Within PET-OMAD-S (machine-learned potential), LaPt2Ga (P6_3/mmc, no. 194) is found to have a volume of 20.5 Å³/atom. CaIn2TeS3 (C2) was studied in DFT-HSE06, where its volume equals 28.5 Å³/atom. Within DFT-r2SCAN, SrCo2Ga2 (I4/mmm, no. 139) is found to have a volume of 17.9 Å³/atom. Within rev-vdW-DF2, MoOCl4 (I4, no. 79) is found to have a volume of 22.9 Å³/atom. IrCo2Pt (P4/nmm, no. 129) was studied in MACE-MPA-0 (machine-learned potential), where its volume equals 13.2 Å³/atom. Within MACE-MPA-0 (machine-learned potential), Cu3AgGa4O8 (R-3m, no. 166) is found to have a volume of 11.8 Å³/atom. Within DFT-PBEsol, Cs2AgCuBr5Cl (I4mm, no. 107) is found to have a volume of 29.6 Å³/atom. GdBi (Fm-3m, no. 225) was studied in DFT-PBEsol, where its volume equals 31.2 Å³/atom. K2Ag2TiS4 (P1, no. 1) was studied in DFT-r2SCAN, where its volume equals 25.3 Å³/atom. Within DFT-PBEsol, Mg2Cd5HgS8 (Fmm2, no. 42) is found to have a volume of 24.2 Å³/atom. GaO (P4_12_12, no. 92) was studied in DFT-r2SCAN, where its volume equals 16.0 Å³/atom. TaV3Se10 (Pm) was studied in rev-vdW-DF2, where its volume equals 29.5 Å³/atom. Within DFT-PBEsol, Pd3Al (Pm-3m, no. 221) is found to have a volume of 14.3 Å³/atom. TaTi2Nb12 (I4/m, no. 87) was studied in HSE03, where its volume equals 17.8 Å³/atom. Ru2Co3Ni2 (R3m, no. 160) was studied in DFT-PBEsol, where its volume equals 11.4 Å³/atom. ordered HgS0.5Se0.5 (R3m, no. 160) was studied in DFT-PBEsol, where its volume equals 27.2 Å³/atom. Within DFT-r2SCAN, WMo9 (P4/mmm) is found to have a volume of 15.7 Å³/atom. Within PET-MAD-S 1.6+D3(BJ) (machine-learned potential), Sr2CaI6 (C2/m, no. 12) is found to have a volume of 43.3 Å³/atom. TaRuCo (P6_3/mmc, no. 194) was studied in DFT-PBEsol, where its volume equals 13.4 Å³/atom. Hf3Zn2Pb (P4/mmm, no. 123) was studied in MACE-MPA-0 (machine-learned potential) (remark: doubtful: it relaxed to a cell whose proportions differ from the given one's by over 8%), where its volume equals 19.9 Å³/atom. Ag2Al3 (R-3m, no. 166) was studied in EAM (force field) (remark: doubtful: it relaxed to a cell whose proportions differ from the given one's by over 8%), where its volume equals 16.6 Å³/atom. FeB (Pnma, no. 62) was studied in DFT-PBEsol, where its volume equals 7.7 Å³/atom. As measured, it has a volume of 8.23 Å³/atom (300 K, diffraction). NaMg2AlS4 (I-42m, no. 121) was studied in DFT-PBEsol, where its volume equals 22.5 Å³/atom. Within PET-OMAD-S (machine-learned potential), Ba2PtGa (R3m) is found to have a volume of 38.2 Å³/atom.